First-principles data

RbCdBrCl2 (space group #127) by DD-RSH-CAM with spin-orbit coupling => calculated electronic band gap 4.8 eV
orthorhombic LaGaO3 (space group Pnma) by r²SCAN+rVV10 => calculated electronic band gap 4.4 eV [lab value: band gap 4.4 eV]
Li3Pr8CuTa4O24 (space group #2) by HSE06 (remark: 4f levels left out) => calculated electronic band gap 2.6 eV
AcVO4 (space group #62) by G0W0 with spin-orbit coupling => calculated electronic band gap 6.1 eV
Li3Sb(OH)6F2 (space group #166) by HSE06 => calculated electronic band gap 5.9 eV
Ta6C2NCl6 (space group #162) by r²SCAN+rVV10 => calculated electronic band gap 0.0 eV
inverse spinel NiGa2O4 (space group #74) by r2SCAN => calculated electronic band gap 1.6 eV [lab value: NiGa2O4 (alloy, Fd-3m): band gap 3.8 eV (film, spectroscopic ellipsometry)]
Mg3W2O10 (space group #15) by r²SCAN+U => calculated electronic band gap 1.5 eV